First-principles data

- chalcopyrite CuGaS2, Sb_Cu, 1 in 8: HSE06 calculated max. energy gap near EF 1.747 eV, calculated highest occupied to lowest unoccupied eigenvalue gap 1.747 eV [measured: undoped CuGaS2 (I-42d): band gap 2.46 eV (single crystal, 110 K, direct, A transition, E parallel c, stoichiometric yellow crystal, reflection)]
- Zr5Mo(101) surface in P4/mmm, 9.5 Å film: SOGGA workfunction 3.37 eV
- CsMnCl3 in Pm-3m, neutral V_Cs, 40-atom cell, from the pure elements: LDA (remark: doubtful: it includes the strain energy of another functional's geometry) formation energy E_f 4.69 eV
- Li3AcBi2(11-20) surface in P-3m1, 9.5 Å film: r2SCAN+SOC (remark: doubtful: it includes the strain energy of another functional's geometry) surface energy 0.64 J m-2
- Au4Ag5In, (100) film, about 7 Å thick (on the ordered crystal's own axes), with Pt for the outermost Ag: HSE06 (remark: doubtful) DOS near EF (about ±0.2 eV) 0.211 states/eV per atom
- RuNiGaAl in Pmmm, Sn_Al, 1 in 8: PET-OMat-S (machine-learned potential) ΔE_sub 1.92 eV
- Pb3SnS4 in Pm: HSE06 calculated max. energy gap near EF 0.508 eV, calculated highest occupied to lowest unoccupied eigenvalue gap 0.508 eV
- Lu4SeS3 in Pm-3m: HSE06 transverse sound velocity vt of the polycrystalline aggregate 2.074 km/s, θD from the mean sound velocity 254.6 K
- Sc4Rh2PtGa in R-3m, neutral Sc vacancy (14-fold site), 32-atom cell, from the pure elements: r2SCAN+SOC formation energy E_f 1.90 eV
- Ca2YAu2AgIn3 in Amm2: MACE-MPA-0 (machine-learned potential) volume per atom 24.2 A^3/atom
- Pd2SnTe3Se3 in Cm: HISS DOS near EF (about ±0.4 eV) 0.347 states/eV per atom
- Eu3Bi2S4F4 in I4/mmm, two-dimensional structure, 1 layer: HSE06+D3(BJ) calculated bandgap energy 0.00 eV
- L10 CoPt in P4/mmm, Si substituting for Co, 1 in 16: PBEsol unit-cell edge length a 2.668 Å, c lattice constant 3.645 Å, ⟨d⟩ from the doped site to its 12 NNs 2.652 Å, atomic volume change ΔΩ/Ω0 0.170 %
- orthorhombic SnSe in Pnma, two-dimensional structure, 1 layer: HSE06 calculated bandgap energy 1.61 eV [measured: SnSe (alpha phase monolayer, staggered black-phosphorus type, Pnma): band gap 2.12 eV (monolayer, film, 4.2 K, scanning tunneling spectroscopy)]
- Ba2AuInO4 in P4/mmm, Cd_In, 1 in 4: vdW-DF-C09 (remark: doubtful: the moment doesn't fit the electron count, so bands are partly filled on this k-mesh) calculated max. energy gap near EF 1.256 eV, calculated highest occupied to lowest unoccupied eigenvalue gap 0.000 eV
- TiVS3 in P2_1/m, P_S (4-fold site), 1 in 18: r²SCAN unit-cell edge length a 6.051 Å, b-axis length 3.325 Å, c lattice constant 8.537 Å, ⟨d⟩ from the doped site to its 4 NNs 2.421 Å, atomic volume change ΔΩ/Ω0 0.171 %
- CaMg2Ir(110) surface in Cmcm, 11.7 Å film: HSE06 (remark: doubtful) DOS near EF (about ±0.2 eV) 0.447 states/eV per atom
- InCoF6 in R-3, neutral In_Co, 32-atom cell: HSE06 total spin magnetic moment of the cell 12 Bohr magnetons, largest on-site spin moment 3.333 Bohr magnetons
- MnAl in Pm-3m: LDA (VWN) DOS near EF (about ±0.2 eV) 1.187 states/eV per atom, average Fermi velocity 2.249 10⁵ m/s, spin polarization near the Fermi level -72.22 %, largest on-site spin moment 1.944 Bohr magnetons [measured: MnAl (τ, P4/mmm): ordered moment 1.94 μB (for Mn)]
- Fe3Al(100) surface in I4/mmm, 8.0 Å film: HSE06 (remark: doubtful: the run may have ended in a false, metastable or unconverged electronic or spin state) workfunction 4.71 eV
- Ge2Si13C in Cm, Sn_Si (site 13 of 13), 1 in 39: HSE06 calculated max. energy gap near EF 0.393 eV, calculated highest occupied to lowest unoccupied eigenvalue gap 0.393 eV
- Hg3ZnSe4 in I-42m: AM05 E_form -0.36 eV atom⁻¹
- ScZrN2(110) surface in P4/mmm, 4.5 Å film: r²SCAN surface energy 1.58 J m-2
- Ge8SSe2Te5 in P1, neutral V_Se (site 2 of 2), 48-atom cell, from the pure elements: PBEsol formation energy E_f 2.40 eV